Simulation summary

Crystal & Space group & Case & Functional & Remark & Result & lab value \\
\hline
intermetallic Re₂CoAl₃ & P4/mmm, #123 & - & r²SCAN & - & D_calc 10.74 g/cm³; ⟨dNN⟩ 2.555 angstrom; a-axis length 2.940 angstrom; unit cell dimension c 9.167 angstrom; ⟨d⟩ from the Re site to its 12 NNs 2.730 angstrom & - \\
B₂GaP₃ & Imm2, #44 & - & HSE06@PBE & - & calculated E_gap 1.17 eV & - \\
lutetium tantalate & Cmc2₁, #36 & - & PBEsol & - & volume per atom 13.0 Å^3/atom & LuTaO4 (P2/c): volume 11.92 Å³/atom (diffraction) \\
Ag₂BGaSSe₃ & P1, #1 & biaxial ε∥ = +2%, (001) plane & r²SCAN & - & d_max from Ag to its first coordination shell 2.828 angstrom; out-of-plane strain ε⊥ for the (001) orientation -3.050 % & - \\
ordered In₀.₂₅Al₀.₇₅Sb & Pmm2, #25 & - & vdW-DF2 & - & volume per atom 33.9 Å^3/atom & - \\
Br₂O₂SmY & Imma, #74 & - & SevenNet-0 (machine-learned potential) & doubtful: it relaxed to a cell whose proportions differ from the given one's by over 8% & volume per atom 23.8 Å^3/atom & - \\
AgAl3 & C2/c & - & HISS & - & calculated E_gap 0.00 eV & - \\
In4AsSb3 & Pmm2 & -2% biaxial strain in the (001) plane & HSE06 & - & calculated E_gap 0.23 eV & - \\